DFT results

crystal & space group & system & observed & method & mean atomic volume [Å³/atom] \\
\hline
Rb₆CoGe₂O₈ & P-1, triclinic & - & - & PBE+U & 21.2 \\
TaNbP₂ & P-6m2, hexagonal & - & - & PET-OMat-S (machine-learned potential) & 16.3 \\
HgCdSe₂ & P3m1, trigonal & - & - & Stillinger-Weber (force field) & 27.9 \\
ZnGeO₃ & C2/c, monoclinic & +1.2% [001] uniaxial strain & - & rigid-ion Morse (force field) & 13.4 \\
MnFeNi₂ & Pmm2, orthorhombic & -3.6% [100] uniaxial strain & - & MACE-MPA-0 (machine-learned potential) & 11.3 \\
Ba₂ZnSb₂ & Ibam, orthorhombic & - & volume 35.37 Å³/atom (200 K, diffraction) & PET-MAD-S 1.6+D3(BJ) (machine-learned potential) & 35.0 \\
RuCoNi3Al5 & Amm2 & - & - & PBE & 12.4 \\
Zn₃S₂Te & P3m1, trigonal & - & - & LDA & 21.1 \\
In₂Sb₂SeTe₅ & Cm, monoclinic & - & - & LDA & 29.9 \\
HfSiC₂ & R3m, rhombohedral & +1.5% (0001) biaxial strain & - & PBEsol & 13.2 \\
WMoGe₂Si₂ & Amm2, orthorhombic & +2% (001) biaxial strain & - & PET-OMAD-S (machine-learned potential) & 14.5 \\
LaFeS3 & R3m & - & - & PBE & 20.2 \\
CsScF₄ & I-4m2, tetragonal & - & - & LDA & 18.2 \\
CdZnSSe & R3m, rhombohedral & -1% (0001) biaxial strain & - & Stillinger-Weber (force field) & 23.3 \\
TaNbRu2 & P4mm & at 4 GPa & - & r2SCAN & 15.6 \\
WMoSi4 & P2 & +1.5% biaxial strain in the (100) plane & - & AM05 & 13.5 \\